Simulation summary

With DFT (PBEsol), we obtain for Li (Im-3m) (at 1 GPa) a phonon-limited resistivity at 300 K of 11.9 μΩ cm. In the lab, Li (bcc, Im-3m) at ambient pressure shows a resistivity of 9.28 μΩ cm (293 K). With DFT (r2SCAN), we obtain for alpha-Ti (-2.4% biaxial strain in the (0001) plane, other dimensions held) a phonon-limited resistivity at 300 K of 40.7 μΩ cm. As measured, unstrained Ti (P63/mmc) has a resistivity of 39 μΩ cm (polycrystal, 273 K, handbook value).